MgO [Fm-3m], +1.5% uniaxial strain along [111] | rSCAN | V/N 9.4 Å^3/atom; vs measured: unstrained MgO (Fm-3m): volume 9.34 Å³/atom (300 K, diffraction)
V$_{3}$Cu [Cmmm], at a pressure of 5 GPa | HSEsol | V/N 12.1 Å^3/atom
HfAgCu [I4mm] | SevenNet-l3i5 (machine-learned potential) | V/N 16.8 Å^3/atom
CdYZn$_{4}$ [P6/mmm] | r2SCAN | V/N 18.2 Å^3/atom
CaIrSn [P4/nmm], (001) in-plane biaxial strain of +3% | HSE06 | V/N 24.0 Å^3/atom
C49 titanium disilicide | PET-OMAD-S (machine-learned potential) | V/N 13.9 Å^3/atom; vs measured: TiSi2 (Fddd): volume 14.14 Å³/atom (diffraction)
LaPd$_{5}$P [P4/mmm] | HISS+SOC | V/N 17.0 Å^3/atom
RhClIBr [C2] | r²SCAN+D3(BJ) | V/N 27.5 Å^3/atom